DFT results

Compound  Space group  Case  Functional  Result  lab value
TiGaN2  P4/mmm  -  PET-OMAD-S (machine-learned potential)  bulk modulus 263 GPa  -
MgSnBr₆  R-3, #148  -  evGW0@r²SCAN  calculated smallest direct gap 3.223 eV  -
MoCuNi2  I4/mmm  on the lattice of MoPtNi2  WC  calculated band gap 0.00 eV  -
ScTaAu₈  P4/m, #83  -  LAK  formation energy -0.21 eV/atom  -
2H-CuAlO₂  P6₃/mmc, #194  -  r²SCAN  lattice constant a 2.845 Å; lattice constant c 11.29 Å; density 5.140 g/cm³; mean distance to the nearest neighbour 1.872 Å  a = 2.863, c = 11.314 Å (delafossite, 2H); CuAlO2 (rhombohedral, R-3m): density = 5.104 g/cm³ (X-ray)
In₃GaAsPSb₂  Cm, #8  -0.5% (001) biaxial strain  LDA  volume 28.2 Å³/atom  -
brownmillerite Ba₂In₂O₅  -  uniaxial strain ε = -1.2% along [100]  HSE06  calculated smallest direct gap 2.241 eV  Ba2In2O5 (Ima2): optical gap = 2.94 eV (at an unstated temperature, by diffuse reflectance spectroscopy, on a polycrystal)
Ag2CdZrTe4  I-42m  -  r²SCAN  density 5.677 g/cm³; mean distance to the nearest neighbour 2.787 Å; lattice constant a 6.493 Å; lattice constant c 12.90 Å; mean distance from the Zr site to its 4 nearest neighbours 2.768 Å  -